formula  space group  case  method  remark  result  experiment
Ag₂BaPt₃  P6/mmm, #191  -  TM  -  formation energy -0.3 eV/atom  -
ZrNiSi  P63mc  -  DFT-LDA  -  formation energy -0.9 eV/atom  -
PdSeTe  P2₁/c, #14  +0.8% [010] uniaxial strain  DFT-LDA  -  density of states within about 0.4 eV of the Fermi level 0.528 states/eV per atom  -
CaO₆Sc₂Ti  R3, #146  -  AM05  -  hole mass (harmonic mean over directions) 1.975 m_e  -
S₂V  R3m, #160  -  r2SCAN+D3(BJ)  -  density of states within about 0.2 eV of the Fermi level 0.239 states/eV per atom; mean Fermi velocity 1.441 10⁵ m/s; spin polarisation near the Fermi level -72.56 %; largest spin moment on one atom 0.956 μB  -
BiScZr  P4/nmm, #129  -  WC  -  density of states within about 0.2 eV of the Fermi level 0.920 states/eV per atom  -
La2Pt2IBr  C2/m  -  r2SCAN+D3(BJ)-ATM  doubtful  hole mass (harmonic mean over directions) 0.979 m_e  -
AsGa₄Sb₃  P-4m2, #115  -  SCAN0  -  theoretical band gap 1.2 eV  GaAs0.25Sb0.75 (alloy, F-43m): band gap = 0.68 eV (polycrystal, 300 K, optical)
Cu₂MoNi  P4/mmm, #123  using the MoRu₂Ni cell parameters  HSE06 hybrid DFT  -  lowest optical phonon at the zone centre (negative if imaginary) 145.3 cm⁻¹  -
Mg2Zn3Se2Te3  R3m  -  DFT-LDA  -  volume 27 Å³/atom  -
Ga₂In₂S₃Se  Pm, #6  -  r2SCAN meta-GGA  -  mean electronic relative permittivity 6.806; long-wavelength refractive index (mean over directions) 2.609  -
In3AlSb2As2  R3m  +1.2% biaxial strain in the (0001) plane  DFT-LDA  -  density of states within about 0.2 eV of the Fermi level 0.040 states/eV per atom  -
AsRuTa  F-43m, #216  -  PBEsol+DMFT  -  largest lasting moment of a d shell in the paramagnet 0.000 μB; largest instantaneous moment of a d shell 1.452 μB  -
Ni3SnN  Pm-3m  +3% biaxial strain in the (111) plane, other dimensions held  HSE06 hybrid DFT  without LO-TO splitting  highest zone-center phonon 476 cm-1  -
In3Ga2As5  Imm2  -  r2SCAN meta-GGA  without LO-TO splitting  highest zone-center phonon 252 cm-1  In0.6Ga0.4As (alloy, F-43m): highest zone-centre phonon = 255 cm⁻¹ (far-infrared reflectivity)
Tl3TaTe4  I-43m  -  HSE06 hybrid DFT  -  volume 37 Å³/atom  -
AgBaS₂ScSe  Cmcm, #63  external pressure of 1 GPa  r2SCAN+D3(BJ)-ATM+SOC  -  volume 23 Å³/atom  -
AlMnPtRu  F-43m, #216  -  PET-OMat-S (machine-learned potential)  -  formation energy -0.6 eV/atom  -
Be3MgSeTe3  R3m  -0.8% uniaxial strain along [0001]  r2SCAN meta-GGA  -  energy relative to the unstrained cell 0.547 meV/atom; uniaxial stress, positive in tension -0.924 GPa  -
Bi₂Mg₂Sr  I4/mmm, #139  -2% (001) biaxial strain  mBJ  -  theoretical band gap 0.7 eV  -
Ba₂H₂S  P-3m1, #164  -  PET-OMAD-S (machine-learned potential)  -  elastic constant C44 18.59 GPa; Poisson's ratio (Hill average) 0.290; longitudinal speed of sound in a polycrystal 3.790 km/s; transverse speed of sound in a polycrystal 2.061 km/s; elastic Debye temperature 234.5 K  -
Al₅As₄Sb  I-4m2, #119  -  optB86b-vdW  doubtful: it includes the strain energy of another functional's geometry  formation energy -0.4 eV/atom  -
MoS₄Te  P2/m, #10  under biaxial strain of +3% in the (100) plane, other dimensions fixed  optB88-vdW  -  density of states within about 0.2 eV of the Fermi level 0.316 states/eV per atom; spin polarisation near the Fermi level 58.12 %; largest spin moment on one atom 1.711 μB  -
Br₃ClKNa₂Tl  Pm, #6  -  GGA-PBEsol  -  formation energy -1.5 eV/atom  -